DFT results

Ba3Sc4O9 (space group R-3) was studied in r2SCAN, where its formation energy per atom equals -3.52 eV/atom.
Within PBEsol, ScNbRh2As2 (space group P21/m) is found to have a formation energy per atom of -0.94 eV/atom.
CaBi2 (space group No. 63) was studied in PBE, where its formation energy per atom equals -0.55 eV/atom.
BaCu4Al (space group No. 65) was studied in r2SCAN, where its formation energy per atom equals -0.04 eV/atom.
Na3NO4 (space group No. 114) was studied in r2SCAN, where its formation energy per atom equals -1.12 eV/atom.
Within r2SCAN+rVV10, BaMgPt (space group No. 129) is found to have a formation energy per atom of -0.72 eV/atom.
Within r2SCAN+rVV10, ZrGeSb (space group No. 129) is found to have a formation energy per atom of -0.68 eV/atom.
CaNiSi (space group No. 62) was studied in r2SCAN, where its formation energy per atom equals -0.51 eV/atom.
Within r2SCAN, KSr2PdH5 (space group I4/mcm) is found to have a formation energy per atom of -0.53 eV/atom.
Experimentally, LiH2ClO (Cmcm) has a formation enthalpy of -712.5 kJ/mol (powder, 298.15 K, National Bureau of Standards evaluation of thermochemical measurements). LiCl·H2O (space group No. 74) was studied in r2SCAN, where its formation energy per atom equals -1.47 eV/atom.
KBaI3 (space group No. 148) was studied in r2SCAN+rVV10, where its formation energy per atom equals -1.86 eV/atom.
AgZnF3 (space group No. 221) was studied in r2SCAN+rVV10, where its formation energy per atom equals -2.01 eV/atom.
SmPtGe (space group Pnma) was studied in r2SCAN, where its formation energy per atom equals -1.20 eV/atom.
In experiments on AlPO4 (phase not stated), the formation enthalpy is -1733.8 kJ/mol (single crystal, 298 K). AlPO4 (space group Cmcm) was studied in r2SCAN, where its formation energy per atom equals -2.81 eV/atom.
Th2Sb (space group I4/mmm) was studied in PBE, where its formation energy per atom equals -0.63 eV/atom.
Within r2SCAN+rVV10, AuGaO2 (space group No. 194) is found to have a formation energy per atom of -1.38 eV/atom.
Within r2SCAN, LaGaGe (space group No. 109) is found to have a formation energy per atom of -0.85 eV/atom.
KAu(IO3)4 (space group No. 5) was studied in r2SCAN, where its formation energy per atom equals -0.46 eV/atom.
DyCo2Si2 (space group No. 139) was studied in r2SCAN, where its formation energy per atom equals -0.77 eV/atom.
NaCaBiCl6 (space group P312) was studied in r2SCAN+rVV10, where its formation energy per atom equals -1.95 eV/atom.
Within r2SCAN, ordered HgIn0.75Ga1.25S4 (space group No. 82) is found to have a formation energy per atom of -0.65 eV/atom.
Within r2SCAN, kyanite-type Al2GeO5 is found to have a formation energy per atom of -2.76 eV/atom.
Experimentally, LiOH (P4/nmm) has a formation enthalpy of -484.93 kJ/mol (298.15 K). LiOH (space group No. 198) was studied in r2SCAN, where its formation energy per atom equals -1.59 eV/atom.
Within r2SCAN, Na3AsS4 (space group No. 114) is found to have a formation energy per atom of -0.93 eV/atom.